Calculated properties

Task: estimate the r2SCAN result for PbSnF4 (lead tetrafluorostannate) [P4/mmm].
Answer: theoretical density 6.59 g/cm3, energy relative to the most stable decomposition products 82 meV atom⁻¹ and cohesive energy 4.01 eV atom⁻¹
Experiment gives PbSnF4 (tetragonal, P4/nmm) a density of 6.57 g/cm³ (X-ray density).

Q: What does PBEsol+U+V give for Fe2HfBr10 [C2/m] (element: Fe)?
A: The average U value from linear response theory is 5.17 eV, the average intersite interaction V with the ligands from linear-response theory is 0.11 eV and the d-state share of the valence band edge calculated with PBEsol+U+V is 0.0 %.

Q: What does PBEsol give for LiSb(BO3)2 [R-3]?
A: The theoretical density is 4.25 g/cm3.

Q: What does PBE give for RbVF3 [P6_3/mmc]?
A: The mean atomic volume is 17.1 Å^3/atom.
When RbVF3 (Pm-3m) is measured, the volume is 14.63 Å³/atom (diffraction).

Task: estimate the r2SCAN+rVV10 result for K3Cu3Sb2 [R-3m].
Answer: formation energy per atom -0.27 eV atom⁻¹

Task: estimate the r2SCAN result for CsC2N3 (cesium dicyanamide) [R3].
Answer: compression modulus 51 GPa

Task: estimate the r2SCAN+rVV10 result for RbRuOF4 [P21/m].
Answer: compression modulus 25 GPa

Task: estimate the r2SCAN result for Fe2OI2 [I4/mmm].
Answer: theoretical density 5.21 g/cm3 and cohesive energy 3.64 eV atom⁻¹

Task: estimate the r2SCAN0 result for RbB2F7 [C2].
Answer: calculated electronic band gap 11.75 eV

Task: estimate the r2SCAN result for Al6Si4C7N2 [R-3m].
Answer: theoretical density 3.12 g/cm3, energy relative to the most stable decomposition products 102 meV atom⁻¹, cohesive energy 5.87 eV atom⁻¹ and Fermi-level density of states 0.039 per eV per atom

Q: What does r2SCAN give for KV(SO4)2 [R-3]?
A: The formation energy per atom is -1.92 eV atom⁻¹.

Task: estimate the r2SCAN result for MgZr3Os2 [P4/mmm].
Answer: mean atomic volume 18.7 Å^3/atom

Task: estimate the r2SCAN result for NaPd2Sb2 [I4/mmm].
Answer: theoretical density 6.90 g/cm3, cohesive energy 3.31 eV atom⁻¹ and Fermi-level density of states 0.45 per eV per atom

Task: estimate the r2SCANh result for CsAuO2 [C2/c].
Answer: mean atomic volume 24.9 Å^3/atom

Q: What does PBE give for Pr3Co11B4 [P6/mmm]?
A: The theoretical density is 8.26 g/cm3, the energy relative to the most stable decomposition products is 34 meV atom⁻¹ and the Fermi-level density of states is 0.90 per eV per atom.

Q: What does rev-vdW-DF2 give for NO3Cl (chlorine nitrate) [Cmc2_1]?
A: The net spin moment is 0.00 μ_B/atom.